Calculated properties

MgGeN$_2$ (magnesium germanium nitride) (P3m1, #156) by PBE (remark: without LO-TO splitting) => top zone-centre optical mode 794 cm^-1
ZrIn$_3$ (Pm$\bar{3}$m, #221) by r²SCAN+rVV10 => calculated E$_{gap}$ 0.00 eV
GeSi$_2$O$_6$ (C2, #5), +3% uniaxial strain along [100] by PBE => a-axis lattice constant 9.070 Å, b lattice parameter 4.978 Å, c-axis lattice parameter 5.533 Å, ρ$_{calc}$ 2.988 g/cc, average nearest-neighbor distance ⟨d$_{NN}$⟩ 1.645 Å, shortest Ge–neighbor distance in the first coordination shell 1.757 Å
CaPb$_3$ (Pm$\bar{3}$m, #221) by PBE => Drude plasma energy ħω_p averaged over directions 4.576 eV, direction-averaged ρλ 20.67 10⁻¹⁶ Ω m²
BaTiO$_3$ (barium titanate) (Amm2, #38), +1.2% biaxial strain in the (001) plane by PET-MAD-S 1.6 (machine-learned potential) => strain energy per atom 3.757 meV per atom, average in-plane stress (σ$_{xx}$ + σ$_{yy}$)/2 (tensile > 0) 3.741 GPa
Ru$_2$CeSi$_2$ (I4/mmm, #139) by PBE => net spin moment 0.09 Bohr magnetons per atom
cubic NaTaO3 (Pm-3m), +1.5% shear strain between [110] and [001] by vdW-DF-C09 => harmonic mean of the directional hole effective masses 1.587 m_0, strain energy per atom 0.711 meV per atom, shearing stress (τ) 1.227 GPa
CdHgSe$_2$ (P$\bar{4}$m2, #115), -3% biaxial strain in the (001) plane by PBE => strain energy per atom 7.177 meV per atom, average in-plane stress (σ$_{xx}$ + σ$_{yy}$)/2 (tensile > 0) -1.245 GPa
Ag$_2$MgHgAs$_2$S$_6$ (P1, #1) by r²SCAN => ρ$_{calc}$ 4.872 g/cc, average nearest-neighbor distance ⟨d$_{NN}$⟩ 2.348 Å, a-axis lattice constant 6.555 Å, b lattice parameter 6.574 Å, c-axis lattice parameter 7.761 Å, ⟨d$_{NN}$⟩ (Mg site, 4-fold coordination) 2.485 Å
GaAlAsSb (I2$_1$2$_1$2$_1$, #24) by PBEsol => harmonic mean of the directional hole effective masses 0.170 m_0, shear modulus (VRH average) 34.71 GPa, Young's modulus (Voigt–Reuss–Hill average) 87.52 GPa, Voigt-Reuss-Hill Poisson ratio ν$_{VRH}$ 0.261, hardness (Vickers, empirical estimate) 5.241 GPa
ZnSiN$_2$ (zinc silicon nitride) (P3m1, #156), +1.5% biaxial strain in the (0001) plane, other dimensions held by vdW-DF-cx => strain energy per atom 5.801 meV per atom, average in-plane stress (σ$_{xx}$ + σ$_{yy}$)/2 (tensile > 0) 5.768 GPa
ZrVSe4 (P4/mmm) by PBEsol => average volume per atom 21.1 Å3/atom
VSe (vanadium monoselenide) (Cmcm, #63), at 2 GPa by LDA => maximum local spin moment 2.438 Bohr magnetons
Pt$_2$NiGe$_2$ (Amm2, #38), +0.5% uniaxial strain along [100] by PBE => a-axis lattice constant 7.539 Å, b lattice parameter 3.457 Å, c-axis lattice parameter 11.94 Å, ρ$_{calc}$ 12.68 g/cc, average nearest-neighbor distance ⟨d$_{NN}$⟩ 2.503 Å, shortest Ge–neighbor distance in the first coordination shell 2.457 Å
La$_3$Ag$_3$Si$_2$Ge (P$\bar{6}$, #174), -0.5% biaxial strain in the (0001) plane by r²SCAN => average volume per atom 22.9 Å3/atom
Hf$_3$Si$_3$N$_8$ (R3, #146), +2.25% uniaxial strain along [0001] by PBE => average volume per atom 12.0 Å3/atom
Ca$_2$LaFeO$_6$ (R$\bar{3}$, #148) by PBEsol+U => maximum local spin moment 2.853 Bohr magnetons
CoAuCu$_2$Sn$_4$ (P2/m, #10), -3% biaxial strain in the (001) plane by PBE => calculated E$_{gap}$ 0.00 eV
Lu2Si2O7 (C2/m) by PET-OMAD-S (machine-learned potential) => lowest zone-centre optic mode frequency (negative when imaginary) 95.76 cm^-1
PtSe2, sheet by PBE => lowest zone-centre optic mode frequency (negative when imaginary) 172.2 cm^-1
Pt$_2$SSe$_3$ (Pm, #6), Pm order with 42% unlike pairs by r²SCAN+D3(BJ) => average volume per atom 20.5 Å3/atom
CrBr$_3$ (chromium tribromide), sheet by RPBE => electron affinity χ 4.76 eV
CdZnSSe (R3m, #160) by PET-OMat-S (machine-learned potential) => average volume per atom 24.8 Å3/atom
IrCu$_2$Ni (P3m1, #156) by MACE-MPA-0 (machine-learned potential) => shear modulus (VRH average) 72.33 GPa, Young's modulus (Voigt–Reuss–Hill average) 193.1 GPa, single-crystal elastic constant C11 329.0 GPa, single-crystal elastic constant C12 180.4 GPa, single-crystal elastic constant C13 113.4 GPa, single-crystal elastic constant C33 293.9 GPa
α-tantalum hemicarbide (P$\bar{3}$m1, #164), -2% biaxial strain in the (0001) plane by PBE (remark: doubtful) => average Fermi velocity 4.072 10⁵ m/s
simple cubic tin by PBE => shear modulus (VRH average) 12.31 GPa, Young's modulus (Voigt–Reuss–Hill average) 33.97 GPa, single-crystal elastic constant C11 110.0 GPa, single-crystal elastic constant C12 15.79 GPa, single-crystal elastic constant C44 2.61 GPa [expt.: Sn (body-centred tetragonal, I41/amd): shear modulus = 19 GPa; Sn (β (tetragonal), I41/amd): Young's modulus = 44 GPa]
t-selenium, +0.8% biaxial strain in the (0001) plane by PBE+D3(BJ) => lowest zone-centre optic mode frequency (negative when imaginary) 123.9 cm^-1
zincite (zinc oxide), -1.5% biaxial strain in the (0001) plane by PET-MAD-S 1.6 (machine-learned potential) (remark: without LO-TO splitting) => top zone-centre optical mode 559 cm^-1 [expt.: unstrained ZnO (P63mc): highest zone-centre phonon = 551.7 cm⁻¹ (single crystal, 10 K, inelastic neutron scattering)]
AuSn$_8$Sb (C222, #21), +1.5% biaxial strain in the (001) plane by PBE => average DOS within approximately ±0.2 eV of the Fermi level 0.491 states/eV per atom, strain energy per atom 2.421 meV per atom, average in-plane stress (σ$_{xx}$ + σ$_{yy}$)/2 (tensile > 0) 0.881 GPa
RbFeTe2 (C2/c), -1.5% biaxial strain in the (100) plane by PBE => distance from Rb to its farthest first-shell neighbor 3.954 Å, relative change in the (100) interplanar spacing 1.839 %
Co$_3$PtSi$_8$ (C2/m, #12), on the lattice of Co3NiSi8 by PBEsol => average nearest-neighbor distance ⟨d$_{NN}$⟩ 2.259 Å, ⟨d$_{NN}$⟩ (Pt site, 8-fold coordination) 2.419 Å
ScTaO$_4$ (scandium tantalate) (Cmc2$_1$, #36), at 15 GPa by r²SCAN => a-axis lattice constant 3.694 Å, b lattice parameter 14.70 Å, c-axis lattice parameter 5.036 Å, ρ$_{calc}$ 7.041 g/cc, average nearest-neighbor distance ⟨d$_{NN}$⟩ 1.924 Å, shortest Sc–neighbor distance in the first coordination shell 2.020 Å